Si3CSn2 [Imm2]
functional: GGA-PBEsol
volume: 20.4 Å³ per atom

InGa$_2$N$_2$As [P3m1], external pressure of 15 GPa
functional: OFR2
volume: 14.5 Å³ per atom

ScW$_2$Si$_2$ [P4/mbm]
functional: HSE
volume: 15.2 Å³ per atom

CoMg [Pm$\bar{3}$m]
functional: GGA-PBEsol
volume: 13.4 Å³ per atom
measured: CoMg (Fd-3m): volume = 15.57 Å³/atom (diffraction)